Benchmark for Tl2SiF6 (Fm-3m)

Density: calculated: PBEsol 6.151 g/cm³; r2SCAN+rVV10 6.32 g/cm³; r2SCAN0 6.04 g/cm³; r²SCAN 6.08 g/cm³ | measured: 5.72 g/cm³
Highest zone-center phonon (calculated without LO-TO splitting): calculated: r2SCAN+rVV10 715 cm⁻¹; r²SCAN 713 cm⁻¹; PBEsol 700.3 cm⁻¹ | measured: 690 cm⁻¹ (powder, ATR infrared spectroscopy)
Lattice constant a: calculated: PBEsol 8.41 Å; r²SCAN 8.418 Å | measured: 8.563 Å (293 K, powder X-ray diffraction); 8.58 Å